Computed values

Calculations on NbMoN2 in P63/mmc with RPBE yield a density of states within about 0.2 eV of the Fermi level of 0.334 states/eV per atom.
Calculations on Ag5CuSn2 in Pmm2 (-1% uniaxial strain along [010]) with r2SCAN+D3(BJ) yield a density of states within about 0.2 eV of the Fermi level of 0.264 states/eV per atom.
With PBE, we obtain for a sheet of NbWS2Se2 a density of states within about 0.2 eV of the Fermi level of 0.524 states/eV per atom.
With r²SCAN, we obtain for tetragonal SnCdSeTe in P4/nmm (remark: doubtful) a density of states within about 0.2 eV of the Fermi level of 0.128 states/eV per atom.
With PBE, we obtain for Li2CuAlAs2 in R3m a density of states within about 0.2 eV of the Fermi level of 0.060 states/eV per atom.
With r²SCAN, we obtain for trigonal TaMoC2 in P-3m1 a density of states within about 0.2 eV of the Fermi level of 0.555 states/eV per atom and a mean Fermi velocity of 4.023 10⁵ m/s.
With PBEsol, we obtain for Sb2B3N5 in R3m a density of states within about 0.2 eV of the Fermi level of 0.275 states/eV per atom.
Calculations on fcc iridium with LAK yield a density of states within about 0.2 eV of the Fermi level of 0.917 states/eV per atom, a mean Fermi velocity of 7.861 10⁵ m/s, a Drude plasma energy (mean over directions) of 10.47 eV and a resistivity times mean free path, ρλ (mean over directions) of 3.838 10⁻¹⁶ Ω m². Measurements on Ir (Fm-3m) find a product of resistivity and mean free path of 3.8 10⁻¹⁶ Ω m² (film, 295 K, by Fuchs' model, Fuchs-Sondheimer fit of resistivity against thickness).
Calculations on cubic Ac2ZnSn in Fm-3m with PBEsol yield a density of states within about 0.2 eV of the Fermi level of 0.866 states/eV per atom and a mean Fermi velocity of 3.786 10⁵ m/s.
With r²SCAN, we obtain for InAgO in P4/mmm a density of states within about 0.2 eV of the Fermi level of 0.154 states/eV per atom and a mean Fermi velocity of 7.285 10⁵ m/s.
Calculations on C54 titanium disilicide (at 9 GPa) with TPSS yield a density of states within about 0.2 eV of the Fermi level of 0.348 states/eV per atom.
Calculations on orthorhombic Hf3Zn in Pmm2 with r²SCAN yield a density of states within about 0.2 eV of the Fermi level of 0.746 states/eV per atom and a mean Fermi velocity of 2.297 10⁵ m/s.
Calculations on orthorhombic W2Mo in Fmmm with PBE yield a density of states within about 0.2 eV of the Fermi level of 0.520 states/eV per atom.
With PBE, we obtain for RhAuPb4 in I422 a density of states within about 0.2 eV of the Fermi level of 0.537 states/eV per atom.
Calculations on hexagonal PtCuGa6 in P-6m2 with LDA (remark: doubtful) yield a density of states within about 0.2 eV of the Fermi level of 0.395 states/eV per atom.
With PBEsol, we obtain for cubic ordered Ba0.5Sr0.5CrO3 in Fm-3m (+3% biaxial strain in the (001) plane) a density of states within about 0.2 eV of the Fermi level of 0.726 states/eV per atom, a largest spin moment on one atom of 1.623 μB, an energy relative to the unstrained cell of 17.95 meV/atom and a mean in-plane stress, positive in tension of 8.175 GPa.
Calculations on monoclinic W2MoGeSi5 in Cm (+3% biaxial strain in the (001) plane) with PBEsol yield a density of states within about 0.2 eV of the Fermi level of 0.141 states/eV per atom, an energy relative to the unstrained cell of 38.82 meV/atom and a mean in-plane stress, positive in tension of 14.12 GPa.
With PBEsol, we obtain for orthorhombic Mn3FePd3Ni in Imm2 (remark: not the ground state) a density of states within about 0.2 eV of the Fermi level of 0.820 states/eV per atom, a spin polarisation near the Fermi level of -59.68 % and a largest spin moment on one atom of 3.646 μB.
With PBEsol, we obtain for tetragonal CoIrAl2 in P4/mmm a density of states within about 0.2 eV of the Fermi level of 0.327 states/eV per atom, a spin polarisation near the Fermi level of 13.11 %, a largest spin moment on one atom of 0.214 μB, a Drude plasma energy (mean over directions) of 3.896 eV, a Drude plasma energy (in the basal plane) of 4.026 eV and a Drude plasma energy (along c) of 3.621 eV.
Calculations on 1T-platinum diselenide in P-3m1 (+2% biaxial strain in the (0001) plane, other dimensions held) with vdW-DF-cx yield a density of states within about 0.2 eV of the Fermi level of 0.233 states/eV per atom, an energy relative to the unstrained cell of 11.28 meV/atom and a mean in-plane stress, positive in tension of 4.151 GPa.
Calculations on D023 hafnium trialuminide with LDA yield a density of states within about 0.2 eV of the Fermi level of 0.289 states/eV per atom.
With PBE, we obtain for trigonal RuMo in P3m1 a density of states within about 0.2 eV of the Fermi level of 0.907 states/eV per atom, a Drude plasma energy (mean over directions) of 6.202 eV, a Drude plasma energy (in the basal plane) of 6.882 eV, a Drude plasma energy (along c) of 4.547 eV, a resistivity times mean free path, ρλ (mean over directions) of 7.226 10⁻¹⁶ Ω m² and a resistivity times mean free path, ρλ (in the basal plane) of 5.793 10⁻¹⁶ Ω m².
Calculations on orthorhombic TiTaMo4 in Amm2 with AM05 yield a density of states within about 0.2 eV of the Fermi level of 0.651 states/eV per atom.
Calculations on trigonal Mn2PCl in P3m1 with PBE (remark: not the ground state) yield a density of states within about 0.2 eV of the Fermi level of 0.723 states/eV per atom, a mean Fermi velocity of 1.576 10⁵ m/s, a spin polarisation near the Fermi level of -61.16 % and a largest spin moment on one atom of 3.433 μB.
With PW91, we obtain for B1 gallium phosphide a density of states within about 0.2 eV of the Fermi level of 0.564 states/eV per atom, a mean Fermi velocity of 8.045 10⁵ m/s and an energy relative to the wurtzite structure of 377.5 meV/atom.
With PBE, we obtain for monoclinic Sn2GeGa in Cm a density of states within about 0.2 eV of the Fermi level of 0.423 states/eV per atom and a mean Fermi velocity of 9.362 10⁵ m/s.
With rSCAN, we obtain for trigonal WReS2Se2 in P3m1 a density of states within about 0.2 eV of the Fermi level of 0.490 states/eV per atom.
With PBE, we obtain for rhombohedral SnRuAs2 in R3m (at 2 GPa) a density of states within about 0.2 eV of the Fermi level of 0.623 states/eV per atom and a mean Fermi velocity of 4.610 10⁵ m/s.
Calculations on trigonal Hg3S2Se in P-3m1 with PBE yield a density of states within about 0.2 eV of the Fermi level of 0.404 states/eV per atom.
Calculations on antiperovskite Sc3InC in Pm-3m with r²SCAN (remark: doubtful) yield a density of states within about 0.2 eV of the Fermi level of 0.105 states/eV per atom.
Calculations on trigonal Pb5C3Ge2 in P3m1 (at 4.5 GPa) with rev-vdW-DF2 yield a density of states within about 0.2 eV of the Fermi level of 0.282 states/eV per atom.
Calculations on trigonal Ge2Ga2Te5 in P-3m1 (-2.4% biaxial strain in the (0001) plane) with BLYP (remark: doubtful: the k-mesh, or the interpolation on it, may be too coarse) yield a density of states within about 0.2 eV of the Fermi level of 0.427 states/eV per atom.